compound	symmetry	functional	shear modulus [GPa]	Young's modulus [GPa]	lab value
monoclinic Sc₃S₄	C2/m, No. 12	r²SCAN	42	107	-
orthorhombic CoMn₃Sc₂	Cmcm, No. 63	r²SCAN	59	143	-
cubic MoMn₂O₄	Fd3̄m, No. 227	r2SCAN+U	46	126	-
monoclinic Co₂SiB	P2₁, No. 4	r²SCAN	129	330	-
rhombohedral RuO₃	R3̄c, No. 167	r²SCAN	93	206	-
D88 Ti₅Si₃	-	r²SCAN	102.6	250	shear modulus = 96 GPa (single crystal, Hill average of elastic constants measured by resonance), Young's modulus = 234 GPa (single crystal, Hill average of elastic constants measured by resonance)
Fe4Co8Al3P	R-3m	r²SCAN	113	287	-
Ta3Te	C2/m	r²SCAN	22	56	-
Co4(CN2)N3	P-4m2	r²SCAN	31	87	-
monoclinic GeRuO₄	P2₁/c, No. 14	r²SCAN	135	345	-
Ca6HgO8	Fm-3m	r²SCAN	64	158	-
tetragonal Ga₃In₂Cu₃P₂S₆	P4̄m2, No. 115	r2SCAN+rVV10	35	92	-
monoclinic GaCs₆Sb₃	P2₁/m, No. 11	r2SCAN+rVV10	9	23	-
SnSbTe	P-3m1	r2SCAN+rVV10	18	45	-
hexagonal MoVTi₄C₃N₃	P6₃/mmc, No. 194	r²SCAN	213	518	-
Fe3Co4Ga	Im-3m	r²SCAN	114	288	-